At the LDA level, RuNbCN (space group R3m) shows an energy of formation of -0.44 eV/atom.
According to PBE, TaHf2N3 (space group P-6m2) (remark: doubtful: it includes the strain energy of another functional's geometry) has an energy of formation of -1.21 eV/atom.
At the PBE level, SiPt (space group Pmma) shows an energy of formation of -0.21 eV/atom. As measured, SiPt (Pnma) has a formation enthalpy of -120 kJ/mol (298.15 K).
According to RPBE, PtNiAl3 (space group P3m1) (remark: doubtful: it includes the strain energy of another functional's geometry) has an energy of formation of -0.75 eV/atom.
According to LAK, Cr3Mo (space group Fm-3m) has an energy of formation of 0.50 eV/atom.
At the PBE level, CoCu2Al (space group P4/mmm) shows an energy of formation of -0.18 eV/atom.
According to PET-OMat-S (machine-learned potential), AgTlI2 (space group I4/mcm) has an energy of formation of -0.56 eV/atom.
According to r2SCAN, SnSi5 (space group I-4m2) has an energy of formation of 0.10 eV/atom.
At the rSCAN level, Sc4S3N (space group Pm-3m) (remark: doubtful: it includes the strain energy of another functional's geometry) shows an energy of formation of -1.93 eV/atom.
At the PET-OMAD-S (machine-learned potential) level, galena (lead sulfide) (space group Fm-3m) (NaCl-type starting structure) shows an energy of formation of -0.55 eV/atom. Experiment gives it a formation enthalpy of -100.4 kJ/mol (298 K).
According to PBE, TiTa2C3 (space group P-3m1) (remark: doubtful: it includes the strain energy of another functional's geometry) has an energy of formation of -0.76 eV/atom.
According to PET-OMAD-S (machine-learned potential), ScGaN2 (space group R-3m) has an energy of formation of -1.11 eV/atom.
At the r2SCAN level, NbRuPtTi (space group P4mm) shows an energy of formation of -0.66 eV/atom.
At the PBEsol level, HfTaTi2N4 (space group I-4m2) shows an energy of formation of -1.70 eV/atom.
At the PET-OMat-S (machine-learned potential) level, α-MoB2 (space group P6/mmm) shows an energy of formation of -0.30 eV/atom. When MoB2 (P6/mmm) is measured, the formation enthalpy is -96.2 kJ/mol (hexagonal, 298 K).
At the PBEsol level, LiAlSi (space group F-43m) shows an energy of formation of -0.20 eV/atom.
At the r2SCAN level, CoRuAl2 (space group P4/mmm) (1/1 superlattice) shows an energy of formation of -0.62 eV/atom.
At the PBE level, Al3PAs2 (space group I-4m2) shows an energy of formation of -0.55 eV/atom.
At the LDA level, AgMgPdSn (space group F-43m) shows an energy of formation of -0.43 eV/atom.
At the r2SCAN+D3(BJ)-ATM level, In2Sn (space group Fm-3m) shows an energy of formation of 0.06 eV/atom.
At the PBE level, Pd2AuCuSn (space group P3m1) (remark: doubtful: it includes the strain energy of another functional's geometry) shows an energy of formation of -0.08 eV/atom.
According to PBEsol, A15 niobium-tin has an energy of formation of -0.22 eV/atom. In the lab, NbSn0.3333 (alloy, Pm-3n) shows a formation enthalpy of -21.59 kJ/mol, or -0.1678 eV/atom (298 K, Knudsen effusion mass spectrometry at high temperature).
According to r2SCAN, TiNbCN (space group P3m1) has an energy of formation of -0.88 eV/atom.
According to PBEsol, YTaSe4 (space group P2/c) has an energy of formation of -1.10 eV/atom.